Calculations on LaP2Rh2 [I4/mmm] with r²SCAN yield a volume of 16.7 Å³/atom. With r2SCAN+rVV10, we obtain for In2O9Ti4 [P-1] a shear modulus of 33 GPa and a Young's modulus of 87 GPa. Calculations on FeMg2O8Ta2 [C2/c] with r2SCAN+U yield a calculated least direct gap of 2.70 eV. Calculations on O6PtSr4 [R-3c] with r²SCAN yield a volume of 14.9 Å³/atom. In the lab, it shows a volume of 14.81 Å³/atom (diffraction). With the study of adsorption in HSE06 (starting from r2SCAN's structures), we obtain for a (10-12) slab of CdMg2O3 [P-3m1] (remark: at this coverage) an adsorption energy of H by HSE06 of 0.36 eV. With r²SCAN, we obtain for Co2ScSi [Cmcm] a volume of 13.6 Å³/atom. Calculations on Th2SiC [R-3m] with r2SCAN+rVV10 yield a formation energy of -0.46 eV/atom. Calculations on CdMgSe4Zn2 [I-42m] with G0W0@r2SCAN (with r2SCAN's spin-orbit coupling added) yield a calculated least direct gap by G0W0 with spin-orbit coupling of 2.70 eV and a calculated excess of the least direct gap over the band gap by G0W0 with spin-orbit coupling of 0.00 eV. With r²SCAN, we obtain for NaP4Pa3 [R-3m] a density of 7.54 g/cm³, an energy above competing phases of 14 meV/atom, a cohesive energy of 5.44 eV/atom and a states at Fermi level of 0.71 per eV per atom. With r²SCAN, we obtain for Li2Mn3O8Zn [P213] a density of 4.57 g/cm³, an energy above competing phases of -26 meV/atom and a cohesive energy of 4.76 eV/atom. When Li2Mn3O8Zn (ordered spinel) is measured, the density is 4.5 g/cm³ (X-ray density). Calculations on La12O24Sn2SrTc [P1] with r²SCAN yield a formation energy of -3.25 eV/atom. With r2SCAN+rVV10, we obtain for FOSc [P4/mmm] a calculated band gap of 2.95 eV. With r²SCAN, we obtain for Ca2Ir3Ni3Sr [C2] (remark: the magnetic order is undecided) a lead of parallel spins over the best other order of 1 meV per magnetic atom. Calculations on a neutral V_Nb center in As8NbPd [P-31c] with r2SCAN+rVV10 yield a change of the net moment by a vacancy of -0.58 μB. Calculations on Al7Fe9Nb8 [R-3m] with r²SCAN yield a volume of 14.5 Å³/atom. Calculations on a (111) slab of BaLuSeSn2Y [Amm2] with r2SCAN+rVV10 yield a surface energy of 0.71 J/m2. With HSE06, we obtain for AgNb3O28ReY11 [P1] a formation energy of -3.18 eV/atom. Calculations on Ba10CuB5N12 [I-42m] with r²SCAN yield a volume of 19.9 Å³/atom. Calculations on BiO3Rh [R3c] with r²SCAN yield a bulk modulus of 147 GPa. Calculations on ScNi4As2 [Cmmm] with r²SCAN yield a net magnetic moment of 0.00 μB/atom. Calculations on As2NbO10V [P4/n] with r2SCAN+D4 yield a volume of 11.9 Å³/atom. With r²SCAN, we obtain for N6ReZr3 [Cmc21] a volume of 12.4 Å³/atom. With r²SCAN, we obtain for B2RbTa8Te8 [Cm] a shear modulus of 11 GPa and a Young's modulus of 29 GPa. With r2SCAN+rVV10, we obtain for CsOTe2Zr2 [P4/mmm] a calculated band gap of 0.00 eV.